Relaxed structures from a DFT study of interstitial W in BN (F-43m)

They can include metastable forms and reference structures, such as a clean host or a free molecule. Learned potentials proposed many of the starting structures, and made any amorphous part.

A periodic cell (B64N64W), relaxed in r2SCAN with forces of up to 0.80 eV/Å left:
129
Lattice="-7.2194 0 7.2194 0 7.2194 7.2194 -7.2194 7.2194 0" pbc="T T T"
B -1.825 3.618 1.816
N -6.161 6.271 2.455
N -8.231 8.207 2.629
N -2.74 2.731 2.708
N -4.459 4.476 2.657
B -5.171 5.555 3.266
B -7.733 7.286 3.537
B -5.434 1.824 3.612
B -1.874 1.864 3.616
B -3.62 3.618 3.618
B -7.255 3.595 3.67
N -8.457 6.431 4.397
N -4.348 6.418 4.424
N -4.528 2.72 4.515
N -2.713 4.527 4.505
W -6.414 6.324 4.511
N -9.995 8.179 4.512
N -8.133 9.942 4.505
N -6.149 8.383 4.571
N -6.457 4.296 4.735
B -5.16 7.58 5.287
B -5.426 0.016 5.413
B -3.64 1.835 5.413
B -1.811 3.625 5.413
B -3.596 5.436 5.404
B -9.122 7.257 5.421
B -7.189 9.079 5.425
B -5.418 3.565 5.454
B -7.165 5.048 5.793
N -4.513 4.527 6.31
N -9.952 6.33 6.32
N -2.713 6.332 6.311
N -11.742 8.138 6.312
N -8.112 8.113 6.29
N -9.928 9.943 6.308
N -6.319 9.967 6.333
N -8.129 11.747 6.308
N -6.326 2.665 6.366
N -8.261 4.427 6.413
N -4.455 8.184 6.367
N -6.453 6.102 6.545
B -7.229 0.013 7.217
B -5.422 1.807 7.229
B -3.607 3.627 7.212
B -12.632 5.43 7.204
B -9.071 5.417 7.246
B -1.812 5.426 7.213
B -10.825 7.239 7.2
B -7.253 7.169 7.245
B -3.619 7.222 7.223
B -9.014 9.036 7.205
B -5.43 9.048 7.232
B -1.825 9.024 7.222
B -7.219 10.844 7.214
B -3.631 10.839 7.221
B -7.244 3.551 7.289
B -5.417 5.384 7.276
N -8.15 2.692 8.146
N -9.946 4.515 8.124
N -11.698 6.343 8.07
N -8.163 6.316 8.148
N -4.527 6.322 8.118
N -13.545 8.145 8.109
N -9.916 8.144 8.101
N -6.33 8.122 8.109
N -2.74 8.131 8.108
N -11.728 9.945 8.111
N -8.12 9.944 8.112
N -4.531 9.936 8.124
N -9.929 11.747 8.113
N -6.32 11.725 8.09
N -8.135 13.551 8.112
N -6.326 4.471 8.173
B -12.605 7.275 8.945
B -7.226 1.82 9.02
B -5.422 3.61 9.033
B -10.796 5.434 8.978
B -7.235 5.41 9.037
B -3.641 5.426 9.004
B -9.02 7.237 9.012
B -5.434 7.227 9.015
B -1.876 7.223 8.974
B -7.225 9.039 9.019
B -3.639 9.035 9.025
B -10.812 9.06 8.998
B -5.432 10.829 9.013
B -9.015 10.852 9.021
B -7.193 12.633 8.977
N -8.138 4.517 9.932
N -9.902 6.344 9.893
N -6.331 6.325 9.922
N -8.121 8.14 9.917
N -4.542 8.139 9.919
N -11.707 8.172 9.884
N -13.545 9.947 9.912
N -6.33 9.948 9.935
N -9.916 9.955 9.912
N -11.742 11.743 9.919
N -8.115 11.764 9.94
N -9.997 13.544 9.877
B -7.228 3.621 10.826
B -9.028 5.432 10.822
B -5.426 5.426 10.823
B -7.228 7.235 10.824
B -3.651 7.242 10.817
B -10.752 7.295 10.764
B -9.02 9.046 10.821
B -12.602 9.114 10.785
B -10.825 10.858 10.819
B -9.125 12.632 10.798
N -8.13 6.332 11.725
N -6.331 8.135 11.731
N -9.901 8.165 11.713
N -8.163 9.909 11.741
N -11.696 9.988 11.713
N -13.545 11.744 11.725
N -9.953 11.735 11.726
N -11.748 13.55 11.725
B -7.227 5.429 12.63
B -9.028 7.237 12.627
B -7.236 9.022 12.649
B -10.795 9.083 12.625
B -9.071 10.814 12.642
B -12.631 10.855 12.629
B -10.843 12.648 12.629
N -8.139 8.126 13.54
N -9.945 9.935 13.544
N -11.737 11.747 13.53
N -13.545 13.55 13.531

A periodic cell (B64N64W, charge -2), relaxed in r2SCAN with forces of up to 0.23 eV/Å left:
129
Lattice="-7.2194 0 7.2194 0 7.2194 7.2194 -7.2194 7.2194 0" pbc="T T T"
B -3.631 3.622 0.01
B -0.02 1.799 1.812
B -1.831 3.611 1.822
B -7.178 5.438 1.776
N -6.165 6.301 2.463
N -8.241 8.181 2.587
N -2.755 2.729 2.704
N -4.457 4.487 2.663
B -5.164 5.581 3.263
B -5.433 1.828 3.608
B -1.853 1.839 3.608
B -3.619 3.62 3.611
B -0.01 3.615 3.618
B -7.254 3.603 3.667
B -7.874 7.567 3.843
N -8.477 6.399 4.429
N -4.333 6.412 4.425
N -4.534 2.728 4.514
N -2.712 4.528 4.504
W -6.425 6.348 4.493
N -10.043 8.165 4.52
N -8.164 9.979 4.47
N -6.043 8.389 4.567
N -6.465 4.302 4.735
B -7.491 8.678 5.004
B -5.151 7.577 5.308
B -5.425 0.013 5.416
B -7.235 1.805 5.43
B -3.649 1.833 5.41
B -1.791 3.621 5.407
B -3.592 5.438 5.399
B -9.15 7.218 5.44
B -5.423 10.829 5.445
B -5.424 3.577 5.45
B -7.172 5.07 5.785
N -4.511 4.527 6.31
N -9.982 6.312 6.34
N -2.704 6.332 6.311
N -11.749 8.14 6.318
N -8.158 8.071 6.303
N -9.924 9.941 6.303
N -8.117 11.744 6.306
N -6.329 2.67 6.366
N -8.263 4.431 6.416
N -4.435 8.183 6.377
N -6.239 10.014 6.383
N -6.451 6.107 6.543
B -7.225 0.01 7.221
B -5.425 1.809 7.23
B -3.598 3.626 7.207
B -12.625 5.428 7.215
B -1.794 5.42 7.21
B -10.831 7.236 7.209
B -7.26 7.179 7.233
B -3.61 7.231 7.227
B -8.995 9.03 7.19
B -1.827 9.025 7.229
B -5.441 9.082 7.208
B -7.17 10.821 7.191
B -7.249 3.558 7.287
B -9.079 5.415 7.251
B -5.416 5.389 7.272
N -8.148 2.695 8.146
N -9.943 4.517 8.132
N -11.698 6.35 8.079
N -8.163 6.314 8.149
N -4.523 6.324 8.117
N -9.911 8.145 8.099
N -6.33 8.125 8.103
N -2.734 8.127 8.109
N -13.542 8.15 8.104
N -11.724 9.947 8.109
N -8.107 9.94 8.104
N -4.515 9.938 8.139
N -9.921 11.747 8.11
N -6.314 11.744 8.111
N -8.128 13.546 8.106
N -6.325 4.471 8.173
B -10.801 5.434 8.987
B -7.238 5.409 9.037
B -3.633 5.428 9.006
B -9.017 7.237 9.01
B -5.436 7.234 9.007
B -1.845 7.227 8.983
B -12.609 7.279 8.953
B -7.219 9.041 9.008
B -3.636 9.043 9.024
B -10.799 9.06 8.994
B -12.643 10.826 9.036
B -5.422 10.839 9.014
B -8.997 10.852 9.012
N -8.136 4.518 9.928
N -9.894 6.345 9.894
N -6.331 6.324 9.921
N -8.116 8.14 9.916
N -4.547 8.138 9.915
N -11.683 8.181 9.874
N -13.542 9.94 9.915
N -9.903 9.959 9.908
N -6.326 9.951 9.935
N -11.739 11.743 9.918
N -8.109 11.765 9.937
N -9.992 13.545 9.877
B -9.024 5.428 10.822
B -5.427 5.416 10.829
B -7.226 7.234 10.822
B -3.658 7.24 10.82
B -10.751 7.296 10.765
B -9.015 9.048 10.82
B -12.57 9.121 10.783
B -10.815 10.863 10.825
B -9.11 12.642 10.796
N -8.125 6.332 11.724
N -6.33 8.135 11.731
N -9.892 8.166 11.715
N -8.161 9.912 11.742
N -11.672 10 11.714
N -13.543 11.741 11.729
N -9.95 11.736 11.727
N -11.755 13.544 11.727
B -7.221 5.417 12.631
B -9.023 7.236 12.628
B -10.796 9.084 12.629
B -9.073 10.82 12.644
B -10.849 12.639 12.64
N -8.135 8.128 13.54
N -9.94 9.938 13.546
N -11.724 11.757 13.537
N -13.542 13.55 13.532

A periodic cell (B140N140W, charge +2), relaxed in r2SCAN with forces of up to 0.35 eV/Å left:
281
Lattice="0 -10.829 -7.2194 10.829 7.2194 0 7.2194 0 10.829" pbc="T T T"
N 0.91 -9.924 -6.32
N 2.708 -8.124 -6.317
N 9.934 -4.495 -6.31
B 3.615 -8.995 -5.385
B 1.793 -7.231 -5.419
B 5.422 -7.189 -5.384
B 7.229 -5.403 -5.402
B 9.03 -3.597 -5.404
B 10.828 -1.803 -5.41
N 4.487 -4.556 -4.551
N 6.318 -2.749 -4.555
N 2.711 -9.916 -4.507
N 0.898 -8.127 -4.51
N 4.514 -8.097 -4.491
N 2.691 -6.333 -4.52
N 6.323 -6.294 -4.492
N 8.125 -4.498 -4.498
N 9.928 -2.701 -4.502
B 3.517 -3.728 -3.697
B 1.804 -9.022 -3.603
B 3.601 -7.216 -3.602
B 7.227 -7.201 -3.593
B 1.768 -5.454 -3.626
B 5.407 -5.42 -3.607
B 9.035 -5.402 -3.599
B 7.228 -3.613 -3.59
B 10.838 -3.601 -3.603
B 9.03 -1.802 -3.592
B 10.822 -0.01 -3.606
N 4.402 -2.852 -2.813
N 2.704 -8.118 -2.701
N 6.316 -8.106 -2.7
N 4.505 -6.309 -2.702
N 8.127 -6.303 -2.697
N 2.66 -4.558 -2.729
N 6.31 -4.503 -2.702
N 9.936 -4.506 -2.7
N 8.13 -2.702 -2.687
N 11.736 -2.704 -2.7
N 9.93 -0.902 -2.69
N 11.716 0.888 -2.705
N 8.177 0.955 -2.675
N 6.564 -0.719 -2.421
B 3.309 -2.076 -1.994
B 3.608 -9.02 -1.801
B 5.41 -7.213 -1.798
B 9.03 -7.207 -1.8
B 3.596 -5.429 -1.807
B 7.226 -5.413 -1.793
B 10.84 -5.409 -1.801
B 1.743 -3.667 -1.826
B 5.424 -3.643 -1.789
B 9.041 -3.614 -1.79
B 12.64 -3.607 -1.801
B 10.838 -1.807 -1.792
B 9.065 0.014 -1.769
B 12.63 -0.005 -1.8
B 10.826 1.798 -1.8
B 7.313 1.896 -1.768
B 7.314 -1.812 -1.716
B 5.917 0.024 -1.3
N 4.51 -8.116 -0.901
N 8.116 -8.112 -0.904
N 2.704 -6.316 -0.899
N 6.313 -6.309 -0.9
N 9.932 -6.313 -0.901
N 4.505 -4.507 -0.907
N 8.127 -4.512 -0.896
N 11.742 -4.513 -0.899
N 2.66 -2.742 -0.903
N 6.326 -2.703 -0.889
N 9.943 -2.713 -0.886
N 13.54 -2.704 -0.899
N 0.905 -0.894 -0.91
N 11.737 -0.902 -0.891
N 9.948 0.913 -0.877
N 11.72 2.698 -0.899
N 8.183 2.768 -0.874
N 9.946 4.536 -0.896
N 8.208 -0.898 -0.813
N 4.792 -0.714 -0.655
N 6.5 1.102 -0.719
B 5.409 -9.018 -0.001
B 3.61 -7.219 0.004
B 7.213 -7.213 0.002
B 5.415 -5.418 0.007
B 9.029 -5.418 0.003
B 12.644 -5.414 0
B 3.621 -3.614 0.007
B 7.233 -3.622 0.016
B 10.842 -3.618 0.005
B 14.442 -3.607 -0.001
B 1.803 -1.781 0.005
B 9.076 -1.812 0.047
B 12.64 -1.807 0.005
B 10.85 0.002 0.02
B 9.07 1.837 0.029
B 12.64 1.804 0.006
B 10.841 3.629 0.009
B 7.248 3.65 0.025
B 9.037 5.436 0.009
B 5.494 -1.809 0.092
B 7.358 0.024 0.139
B 3.671 0.057 0.06
B 5.45 1.898 0.09
N 6.313 -8.118 0.901
N 4.51 -6.315 0.903
N 8.117 -6.318 0.901
N 11.742 -6.321 0.902
N 2.715 -4.503 0.902
N 6.315 -4.516 0.904
N 9.932 -4.524 0.901
N 13.545 -4.512 0.903
N 4.522 -2.701 0.907
N 8.136 -2.717 0.916
N 11.742 -2.713 0.909
N 15.343 -2.704 0.902
N 2.737 -0.889 0.891
N 9.961 -0.902 0.937
N 13.54 -0.902 0.907
N 11.746 0.909 0.915
N 9.954 2.732 0.922
N 8.142 4.539 0.921
N 11.745 4.532 0.904
N 6.395 -0.894 0.982
N 8.196 0.937 0.976
N 4.539 0.966 0.958
N 6.345 2.77 0.96
B 7.209 -9.016 1.805
B 5.412 -7.22 1.806
B 9.016 -7.217 1.802
B 3.613 -5.413 1.807
B 7.214 -5.424 1.805
B 10.831 -5.428 1.796
B 5.418 -3.618 1.812
B 9.026 -3.631 1.801
B 12.64 -3.618 1.8
B 16.244 -3.601 1.803
B 3.62 -1.795 1.808
B 7.251 -1.814 1.841
B 10.845 -1.816 1.813
B 14.442 -1.804 1.804
B 1.816 0.013 1.806
B 5.438 0.024 1.841
B 9.069 0.007 1.846
B 12.644 0 1.809
B 7.245 1.84 1.846
B 10.852 1.82 1.816
B 9.043 3.634 1.82
B 12.646 3.624 1.808
B 10.839 5.433 1.812
N 6.317 -9.922 2.707
N 8.122 -8.129 2.703
N 6.311 -6.325 2.707
N 9.924 -6.327 2.701
N 4.511 -4.516 2.708
N 8.113 -4.529 2.699
N 11.733 -4.532 2.693
N 15.351 -4.502 2.71
N 6.314 -2.716 2.708
N 9.922 -2.728 2.696
N 13.54 -2.711 2.707
N 4.517 -0.892 2.706
N 8.134 -0.904 2.717
N 11.74 -0.908 2.715
N 15.34 -0.903 2.709
N 6.327 0.926 2.722
N 9.952 0.915 2.728
N 13.541 0.904 2.711
N 8.14 2.734 2.729
N 11.747 2.721 2.712
N 9.94 4.531 2.716
N 13.545 4.521 2.706
N 11.743 6.329 2.707
B 7.217 -10.816 3.615
B 9.028 -9.025 3.61
B 7.212 -7.228 3.609
B 10.829 -7.21 3.62
B 5.408 -5.424 3.61
B 9.01 -5.437 3.593
B 12.637 -5.425 3.599
B 10.814 -3.651 3.571
B 7.201 -3.632 3.596
B 14.445 -3.606 3.607
B 5.405 -1.807 3.602
B 8.999 -1.829 3.578
B 12.635 -1.818 3.594
B 16.243 -1.802 3.612
B 3.611 0.01 3.613
B 7.207 0.005 3.6
B 10.834 -0.002 3.598
B 14.444 0 3.606
B 5.414 1.823 3.623
B 9.035 1.823 3.613
B 12.646 1.816 3.605
B 10.842 3.628 3.611
B 14.442 3.611 3.609
B 12.643 5.426 3.61
N 8.111 -6.333 4.504
N 11.731 -6.318 4.512
N 6.303 -4.527 4.506
N 9.906 -4.543 4.486
N 13.539 -4.526 4.498
N 11.709 -2.754 4.464
N 4.507 -2.708 4.507
N 8.092 -2.73 4.484
N 15.34 -2.7 4.519
N 6.298 -0.902 4.492
N 9.881 -0.925 4.458
N 13.533 -0.908 4.513
N 17.139 -0.907 4.518
N 4.512 0.912 4.513
N 8.098 0.914 4.488
N 11.734 0.906 4.51
N 15.334 0.894 4.521
N 9.935 2.722 4.512
N 13.54 2.705 4.518
N 11.742 4.523 4.511
N 13.542 6.324 4.512
B 10.731 -1.896 5.281
B 8.942 -0.014 5.331
B 7.2 -5.437 5.403
B 10.808 -5.449 5.388
B 8.972 -3.663 5.364
B 12.614 -3.673 5.354
B 5.402 -3.618 5.404
B 7.171 -1.823 5.372
B 14.445 -1.794 5.412
B 5.405 0.005 5.407
B 12.641 0.009 5.371
B 16.238 -0.003 5.425
B 7.207 1.818 5.413
B 10.839 1.828 5.391
B 14.441 1.801 5.421
B 12.643 3.623 5.409
B 14.441 5.42 5.411
N 11.611 -0.979 6.13
N 9.858 -2.769 6.249
N 9.855 0.925 6.241
N 8.093 -4.541 6.298
N 6.298 -2.718 6.3
N 8.059 -0.921 6.257
N 6.31 0.909 6.31
N 17.139 0.894 6.32
N 11.736 2.722 6.308
N 15.34 2.704 6.32
N 13.546 4.517 6.316
N 15.343 6.322 6.312
N 15.329 -0.901 6.35
N 13.523 0.882 6.353
B 12.446 -2.081 6.921
B 10.47 -0.193 6.857
B 8.888 -1.889 7.113
B 7.186 -3.635 7.198
B 7.193 0.002 7.201
B 8.998 1.826 7.22
B 16.263 1.82 7.225
B 12.672 1.873 7.223
B 10.834 3.619 7.216
B 14.462 3.632 7.221
B 16.241 5.42 7.21
B 14.5 0.047 7.286
N 9.739 -0.974 7.994
N 8.076 -2.741 8.094
N 6.318 -0.897 8.114
N 8.112 0.907 8.11
N 9.919 2.719 8.116
N 13.583 2.744 8.142
N 17.151 2.713 8.124
N 15.36 4.529 8.124
W 11.821 -0.736 8.216
N 11.797 1.14 8.181
B 7.209 -1.799 9.017
B 8.979 0.017 9.022
B 12.656 3.631 9.036
B 16.273 3.642 9.032
B 14.451 5.426 9.025
B 10.835 1.872 9.053
N 9.961 0.888 9.908
N 13.555 4.523 9.933
N 11.755 2.742 9.963

A periodic cell (B64N64W, charge -2), relaxed in r2SCAN with forces of up to 0.37 eV/Å left:
129
Lattice="-7.2194 0 7.2194 0 7.2194 7.2194 -7.2194 7.2194 0" pbc="T T T"
B -5.059 3.973 1.733
B -0.019 1.812 1.8
B -3.608 1.88 1.811
B -7.181 5.453 1.838
N -2.699 2.732 2.73
N -6.325 6.36 2.74
N -8.146 8.128 2.69
N -4.437 4.603 2.835
B -1.83 1.821 3.597
B -3.604 3.63 3.65
B -5.424 5.444 3.644
B -1.8 5.447 3.647
B -7.24 7.225 3.595
B -3.622 7.232 3.62
B -7.292 3.643 3.68
N -4.552 2.719 4.509
N -6.345 4.532 4.524
N -2.728 4.514 4.524
N -8.153 6.334 4.502
N -4.522 6.321 4.516
N -9.964 8.14 4.493
N -6.345 8.095 4.462
N -8.161 9.926 4.479
B -7.284 8.977 5.327
B -3.646 1.814 5.414
B -5.443 3.616 5.413
B -1.865 3.607 5.407
B -10.842 5.441 5.401
B -7.247 5.414 5.401
B -3.614 5.414 5.424
B -9.063 7.239 5.406
B -5.431 7.181 5.367
B -1.802 7.191 5.401
B -6.957 12.36 5.675
N -6.308 9.79 6.056
N -4.457 8.068 6.237
N -6.345 2.716 6.32
N -8.145 4.527 6.314
N -4.534 4.512 6.313
N -9.945 6.344 6.307
N -6.346 6.277 6.267
N -2.717 6.311 6.324
N -11.755 8.14 6.312
N -8.165 8.126 6.305
N -9.97 9.922 6.32
N -8.284 11.718 6.27
B -7.029 11.093 6.664
B -5.541 8.694 6.919
B -5.437 1.813 7.219
B -7.244 3.623 7.218
B -3.634 3.615 7.223
B -10.771 3.671 7.196
B -9.029 5.446 7.218
B -5.435 5.411 7.206
B -1.827 5.393 7.217
B -12.59 5.497 7.218
B -7.272 7.166 7.179
B -3.603 7.206 7.208
B -0.01 7.214 7.212
B -10.838 7.253 7.224
B -1.825 9.03 7.215
B -9.076 9.031 7.269
N -6.269 7.904 7.924
N -8.14 2.72 8.119
N -6.34 4.523 8.116
N -9.884 4.578 8.12
N -8.153 6.323 8.117
N -4.513 6.304 8.106
N -11.686 6.385 8.131
N -13.553 8.131 8.124
N -9.969 8.12 8.13
N -2.731 8.139 8.112
N -11.758 9.935 8.123
W -6.355 9.97 8.13
N -9.973 11.75 8.131
N -8.124 13.527 8.114
N -4.293 10.159 8.209
N -8.379 9.853 8.313
N -6.087 12 8.283
B -9.025 3.644 9.032
B -5.436 3.623 9.023
B -7.243 5.435 9.026
B -3.635 5.424 9.013
B -10.787 5.485 9.042
B -12.634 7.243 9.032
B -9.065 7.215 9.039
B -5.442 7.211 8.971
B -1.825 7.225 9.01
B -10.857 9.039 9.041
B -9.109 10.865 9.056
B -7.61 9.139 9.371
N -8.133 4.532 9.929
N -9.942 6.337 9.934
N -6.348 6.339 9.908
N -11.749 8.135 9.933
N -4.572 8.171 9.887
N -13.556 9.931 9.916
N -11.755 11.751 9.913
N -8.148 11.765 9.94
N -9.96 13.561 9.912
N -8.231 8.041 10.002
N -9.999 9.951 9.971
N -6.558 9.857 10.156
B -7.233 3.631 10.814
B -5.445 5.44 10.797
B -3.655 7.253 10.805
B -12.647 9.032 10.822
B -10.866 10.843 10.836
B -9.053 12.66 10.822
B -7.284 7.183 10.874
B -9.104 9.026 10.886
B -5.509 9.024 10.85
N -13.511 11.728 11.649
N -8.191 6.354 11.703
N -11.726 9.931 11.712
N -9.952 11.756 11.724
N -11.759 13.563 11.71
N -9.965 8.134 11.75
N -6.359 8.105 11.76
N -8.196 9.943 11.791
B -5.449 7.232 12.634
B -10.833 9.037 12.618
B -9.062 10.844 12.649
B -12.641 10.853 12.591
B -7.259 9.021 12.652
N -8.143 8.119 13.545
N -9.935 9.941 13.53
N -11.703 11.763 13.519
N -13.506 13.576 13.557

A periodic cell (B64N64W, charge +1, net moment 1 μB), relaxed in r2SCAN with forces of up to 0.93 eV/Å left:
129
Lattice="-7.2194 0 7.2194 0 7.2194 7.2194 -7.2194 7.2194 0" pbc="T T T"
B -1.829 1.823 0.014
B -7.219 7.222 0.007
B -1.813 0.03 1.807
B -3.606 1.823 1.791
B -1.822 3.619 1.798
B -3.632 5.412 1.796
B -7.218 5.488 1.755
N -2.731 2.724 2.714
N -4.544 4.513 2.717
N -6.324 6.389 2.661
N -8.139 8.154 2.699
B -7.279 4.157 3.546
B -1.823 1.829 3.611
B -0.016 3.618 3.604
B -3.593 3.66 3.648
B -1.828 5.409 3.597
B -9.082 5.486 3.621
B -5.402 5.526 3.577
B -10.831 7.221 3.62
B -3.638 7.218 3.597
B -7.24 7.267 3.599
N -6.41 4.851 4.423
W -6.347 2.812 4.515
N -2.694 4.552 4.519
N -4.511 6.348 4.509
N -8.176 6.388 4.513
N -9.946 8.145 4.513
N -6.33 8.141 4.507
N -8.136 9.942 4.511
N -4.339 2.849 4.691
B -1.802 3.627 5.425
B -0.016 5.412 5.408
B -7.26 5.524 5.435
B -3.586 5.466 5.417
B -5.427 7.24 5.412
B -1.867 7.178 5.403
B -9.056 7.254 5.416
B -7.235 9.037 5.413
B -3.637 9.022 5.41
B -5.428 10.836 5.411
B -10.792 9.03 5.45
B -5.043 3.583 5.809
N -8.117 4.51 6.293
N -9.945 6.322 6.308
N -6.328 6.347 6.326
N -2.714 6.334 6.324
N -11.753 8.131 6.304
N -8.14 8.135 6.313
N -4.526 8.129 6.312
N -6.33 9.935 6.313
N -8.126 11.746 6.321
N -4.418 4.651 6.419
N -9.896 9.938 6.358
N -6.135 2.854 6.515
B -9.041 5.411 7.207
B -1.801 5.432 7.223
B -10.847 7.217 7.212
B -7.242 7.219 7.202
B -3.618 7.242 7.221
B -9.028 9.03 7.228
B -5.429 9.023 7.203
B -7.229 10.837 7.218
B -3.625 10.831 7.214
B -5.423 12.638 7.214
B -7.188 3.659 7.25
B -5.422 5.466 7.255
B -12.608 9.028 7.27
B -10.76 10.846 7.299
N -8.123 2.723 8.108
N -9.945 4.513 8.111
N -6.319 4.554 8.146
N -11.748 6.323 8.11
N -8.146 6.308 8.101
N -4.512 6.334 8.125
N -13.543 8.143 8.112
N -9.948 8.121 8.109
N -6.343 8.089 8.073
N -2.715 8.141 8.123
N -8.139 9.934 8.115
N -4.506 9.929 8.094
N -6.33 11.741 8.117
N -9.907 11.755 8.149
N -8.127 13.567 8.11
N -11.696 9.937 8.164
B -7.272 8.984 8.946
B -7.228 1.828 9.016
B -5.413 3.627 9.039
B -7.242 5.409 9.012
B -3.615 5.432 9.039
B -9.064 7.201 8.994
B -5.436 7.177 8.972
B -12.642 7.254 9.003
B -10.831 9.03 9.031
B -9.033 10.833 9.026
B -5.407 10.805 8.979
N -6.251 9.754 9.7
N -8.141 4.511 9.915
N -9.956 6.308 9.91
N -6.345 6.288 9.893
N -11.743 8.135 9.917
N -8.173 8.094 9.883
N -4.468 8.06 9.879
N -13.545 9.942 9.921
N -9.943 9.934 9.915
N -11.735 11.746 9.931
N -8.201 11.845 9.854
N -9.946 13.566 9.93
B -5.566 8.717 10.476
B -5.431 5.411 10.823
B -7.304 7.13 10.753
B -12.645 9.037 10.823
B -9.118 8.983 10.784
B -10.84 10.836 10.828
N -6.408 7.959 11.636
N -8.164 6.289 11.712
N -9.986 8.086 11.713
N -11.743 9.935 11.726
N -13.551 11.738 11.725
N -9.938 11.74 11.726
N -11.745 13.538 11.725
N -8.368 9.747 11.8
B -7.591 8.724 12.493
B -9.08 10.804 12.649
B -10.844 12.637 12.635
B -12.648 14.413 12.629
N -11.746 11.737 13.529
N -13.551 13.539 13.53
N -8.179 8.058 13.59
N -9.963 9.929 13.551
